Calculated properties

We ran r²SCAN+rVV10 on HgIn2SnBr4 (C2/m) and found that its mean electron mass is 0.34 m_e. We ran r²SCAN+U on K2Mn(PO4)2 (P-3) and found that its mean electron mass is 37.00 m_e. When C4H6NiO6 (P21/c) is calculated with r²SCAN+U+rVV10, the mean electron mass is 18.00 m_e. We ran r²SCAN+rVV10 on La3Ag3Bi4 (I-43d) and found that its mean electron mass is 0.35 m_e. When Li2CdSnS4 (Pmn21) is calculated with DFT-r2SCAN, the mean electron mass is 0.31 m_e. When C9H14N4NiS4 (P-1) is calculated with r²SCAN+rVV10, the mean electron mass is 10.00 m_e. When VTe (P4/nmm) is calculated with r²SCAN+rVV10, the mean electron mass is 3.30 m_e. When Ba2Ag2SbP (P-6m2) is calculated with r²SCAN+rVV10, the mean electron mass is 0.34 m_e. We ran DFT-r2SCAN on LiCeAgSe3 (P21/m) and found that its mean electron mass is 45.00 m_e. We ran DFT-r2SCAN on SrZrO2S (P4mm) and found that its mean electron mass is 0.55 m_e. When Rb3EuSi2O7 (P63/mmc) is calculated with DFT-r2SCAN, the mean electron mass is 9.50 m_e. We ran DFT-r2SCAN on Ba3Cu2PuO9 (C2/m) and found that its mean electron mass is 2.40 m_e. We ran DFT-r2SCAN on ZrNiSn half-Heusler and found that its mean electron mass is 0.60 m_e. When ZrNiSn (F-43m) is measured, the electron mass is 2.9 mₑ (a density-of-states mass, with all three valleys, at 17 K, by angle-resolved photoemission, on a single crystal doped with antimony). When K4CaCl6 (R-3c) is calculated with r²SCAN+rVV10, the mean electron mass is 0.47 m_e. When C15H12N2O4S (P-1) is calculated with r²SCAN+rVV10, the mean electron mass is 17.00 m_e. We ran r²SCAN+rVV10 on C30H28N2O4S4 (P-1) and found that its mean electron mass is 3.30 m_e. We ran r²SCAN+rVV10 on Pb2TeI2 (P-3m1) and found that its mean electron mass is 0.30 m_e. We ran DFT-r2SCAN on NaBrO3 (P213) and found that its mean electron mass is 4.80 m_e. When KEuMnH6 (F-43m) is calculated with DFT-r2SCAN, the mean electron mass is 1.20 m_e. We ran r²SCAN+rVV10 on USeI (Pmmn) and found that its mean electron mass is 2.40 m_e. We ran DFT-r2SCAN on Li3ReH8 (I-42m) and found that its mean electron mass is 1.20 m_e. When MgTeF6 (R-3) is calculated with DFT-r2SCAN, the mean electron mass is 1.50 m_e. We ran DFT-r2SCAN on CuRh2O6 (Pmn21) and found that its mean electron mass is 2.10 m_e. We ran r²SCAN+rVV10 on C14H12ClN3OS (P-1) and found that its mean electron mass is 3.10 m_e.